Within r2SCAN+rVV10, the CdBr2 (0001) [4H polytype]/GaAs (111)A interface, fit 2 is found to have a W_sep of 0.276 J/m^2, a shortest nearest-neighbor distance across the interface of 3.25 Å and a dipole-induced potential shift at the interface of -0.353 eV.
Within r2SCAN+rVV10, the SrRuO3 (100)/Sr2Nb2O7 (010) interface is found to have a shortest nearest-neighbor distance across the interface of 2.08 Å and a dipole-induced potential shift at the interface of -0.312 eV.
VSi2/InGaAs2 (110) was studied in r2SCAN with HSE06 band edges (remark: this method failed a lab check: a barrier's change between two contacts on one III–V crystal; this method failed a lab check: a barrier's change between two nitrides or other such compounds on Si or Ge), where its barrier height Φ_Bn equals 0.135 eV and its barrier height Φ_Bp equals 0.384 eV.
Within r2SCAN+rVV10, the NbC (100)/Sr (0001) interface is found to have a W_sep of 1.39 J/m^2, a shortest nearest-neighbor distance across the interface of 2.79 Å and a contact potential across the interface of 0.796 eV.
the V (110)–Sn-ended Zr2SnC (0001) (211 MAX structure) interface was studied in r2SCAN+rVV10, where its W_sep equals 3.53 J/m^2, its adhesion energy W_ad (capped at twice the metal's surface energy) equals 3.53 J/m^2, its contact angle θ equals 78.1 deg and its vertical distance across the interface equals 2.29 Å.
CaWO4 (101) with an Al (111) overlayer was studied in r2SCAN+rVV10 with HSE06 band edges (remark: this method failed a lab check: a barrier's change between two metals on one substrate), where its barrier height Φ_Bn equals 0.978 eV and its barrier height Φ_Bp equals 4.60 eV.
Within r2SCAN+rVV10 with HSE06 band edges, CaI2 (0001)/Ca4As2O (101) is found to have a valence band lineup (CaI2 measured from Ca4As2O) of -2.73 eV and a conduction band lineup (CaI2 measured from Ca4As2O) of -0.312 eV.
Within r2SCAN+rVV10, B2 nickel beryllide (partner: Al(111)) is found to have a r2SCAN+rVV10 work of adhesion W_ad with Al(111) of 4.21 J/m^2.
P-3m1 Sb2Te(0001) on P42/mnm SnO2(101) was studied in r2SCAN+rVV10 (remark: this method failed a lab check: work of separation), where its W_sep equals 0.631 J/m^2.
F-43m InP(110) on Pmc21 ScAlN2(010) [wurtzite (10-10)] was studied in r2SCAN+rVV10, where its W_sep equals 1.32 J/m^2, its shortest nearest-neighbor distance across the interface equals 2.21 Å and its dipole-induced potential shift at the interface equals 2.27 eV.
Ga2HgO4 (No. 227) was studied in r2SCAN+rVV10, where its mean atomic volume equals 11.6 Å^3/atom.
Within DFT (r2SCAN), a Zr3Mg gate electrode on amorphous SiO2 (remark: a learned potential made the glass) is found to have an eWF of 3.40 eV, a work function Φ of the detached electrode of 3.32 eV and an unrelaxed interfacial separation energy per unit area of 1.73 J/m^2.
Within r2SCAN+rVV10 with HSE06 band edges, cubic CuI (110)/SiC (110) (F-43m) is found to have a valence band lineup (CuI measured from SiC) of 0.534 eV and a conduction band lineup (CuI measured from SiC) of 0.866 eV.
a (111)-oriented CrB-type yttrium monosilicide surface (No. 63) was studied in DFT (r2SCAN), where its work function Φ equals 3.61 eV.
Within r2SCAN+rVV10, P42/mnm GeO2(100) on P42/mnm SnO2(110) is found to have a W_sep of 1.21 J/m^2, a shortest nearest-neighbor distance across the interface of 1.81 Å and a dipole-induced potential shift at the interface of 0.602 eV.
the NiCl2 (0001)/ZnGa2O4 (111) interface was studied in r2SCAN+rVV10, where its W_sep equals 0.559 J/m^2, its shortest nearest-neighbor distance across the interface equals 2.26 Å and its dipole-induced potential shift at the interface equals -0.190 eV.
Within r2SCAN+rVV10 with HSE06 band edges, hexagonal BN (0001)/SnS2 (0001) is found to have a valence band lineup (BN measured from SnS2) of 0.826 eV and a conduction band lineup (BN measured from SnS2) of 4.06 eV.
Within r2SCAN+rVV10 with HSE06 band edges, CaTiO3 (100)/rhombohedral LaAlO3 (10-14) is found to have a valence band lineup (CaTiO3 measured from LaAlO3) of -0.356 eV and a conduction band lineup (CaTiO3 measured from LaAlO3) of -1.67 eV.
Fm-3m LiF(100) on P41212 MgAs4(101) was studied in r2SCAN+rVV10 with HSE06 band edges, where its valence band lineup (LiF measured from MgAs4) equals -5.60 eV and its conduction band lineup (LiF measured from MgAs4) equals 4.85 eV.
Fm-3m MgO(100) on Pnma SrZrO3(010) was studied in r2SCAN+rVV10, where its W_sep equals 1.88 J/m^2, its shortest nearest-neighbor distance across the interface equals 2.11 Å and its dipole-induced potential shift at the interface equals -0.286 eV.
In experiments on Ca(BF4)2 (Pbca), the volume is 12.56 Å³/atom (diffraction). Within DFT (r2SCAN), Ca(BF4)2 (P4/nnc) is found to have a mean atomic volume of 13.6 Å^3/atom.
Fm-3m Li3Sb(110) on Fm-3m Li2S(110) was studied in r2SCAN+rVV10, where its W_sep equals 0.515 J/m^2, its shortest nearest-neighbor distance across the interface equals 2.44 Å and its dipole-induced potential shift at the interface equals 0.722 eV.
KMgF3 (100)/Ho2O2Se (0001) was studied in r2SCAN+rVV10 with HSE06 band edges (remark: 4f levels left out), where its valence band lineup (KMgF3 measured from Ho2O2Se) equals -4.94 eV and its conduction band lineup (KMgF3 measured from Ho2O2Se) equals 1.89 eV.
Nb7C3 (P63) was studied in DFT (r2SCAN), where its density equals 7.78 g/cm^3, its ΔE vs. competing phases equals 74 meV atom⁻¹, its energy of cohesion equals 7.24 eV atom⁻¹ and its electronic density of states at the Fermi level N(E_F) equals 0.43 per eV per atom.